Crystal & Symmetry & Method & Volume [Å³/atom] & observed \\
\hline
monoclinic AgCoF$_{5}$ (silver cobalt fluoride) & No. 15 & r2SCAN+U & 14 & volume 13.41 Å³/atom (293 K, diffraction) \\
monoclinic Ni$_{2}$Pd$_{7}$Te (nickel palladium telluride) & No. 12 & PBEsol & 15 & - \\
cubic CrS (chromium(II) sulfide) & No. 216 & r²SCAN & 21 & CrS (P63/mmc): volume 14.81 Å³/atom (diffraction) \\
monoclinic CaCI & No. 12 & r2SCAN+rVV10 & 27 & - \\